Computed values

Compound, Space group, Case, Functional, Volume [Å³ per atom], measured
double perovskite Ba2NiMoO6, Fm-3m, -, MACE-MPA-0 (machine-learned potential), 13.7, volume = 13.03 Å³/atom (diffraction)
hexagonal TiV2AlC2, P63/mmc, -, r2SCAN+SOC, 11.3, -
Sb4Te3, R-3m, -3% uniaxial strain along [11-20], r2SCAN+D4, 32.2, -
PbZrSn2O7, P21/m, -, MACE-MPA-0 (machine-learned potential), 14.9, -
beta-PbO, Pbcm, at 0.5 GPa, HSE06+D3, 19.5, PbO (Pbcm) at ambient pressure: volume = 19.30 Å³/atom (diffraction)
orthorhombic Sc3S, Cmcm, "ε_[010] = -3%, uniaxial", MACE-MPA-0 (machine-learned potential), 20.0, -
Ag2GaAsSe4, I-4, -, PBEsol+D3, 25.9, -
monoclinic MgMn3SeSTe2, Cm, -, DFT (PBEsol), 26.9, -
tetragonal Ga2B3N3P2, I-4m2, at a pressure of 6 GPa, SevenNet-l3i5 (machine-learned potential), 9.5, -
Nb12WO33, C2, -, HSE06 hybrid DFT, 13.7, -
tetragonal gallium(II) sulfide, I4/mmm, -, PET-OMat-S (machine-learned potential), 18.4, GaS (P63/mmc): volume = 21.57 Å³/atom (diffraction)
trigonal MgYRh2Sn2, P-3m1, -, r2SCAN meta-GGA, 20.1, -